First-principles data

## Pt$_3$Sb (I4/mmm)
r2SCAN+SOC results
remark: The undoped crystal's own electrons and holes change the coefficient by 10 μV/K or more up to 10²¹ per cm³ at 300 K, up to 10²¹ at 600 K and up to 10²¹ at 900 K, and the second set's often at heavier doping and lower temperature too. Those values, of which some even have their sign reversed, hang on the overlap, and on giving electrons and holes the same relaxation time. HSE06 gives these bands no gap
intrinsic carrier density at 300 K: 9.5e+20 cm^-3
intrinsic carrier density at 600 K: 9.9e+20 cm^-3
intrinsic carrier density at 900 K: 1.1e+21 cm^-3

## calcite CCaO$_3$ (R$\bar{3}$c)
r²SCAN results
remark: without LO-TO splitting
highest phonon wavenumber at q = 0 (without LO–TO splitting): 1444 cm-1
measured: CCaO3 (calcite, R-3c): highest zone-centre phonon 1440 cm⁻¹ (powder, film, micro-Raman)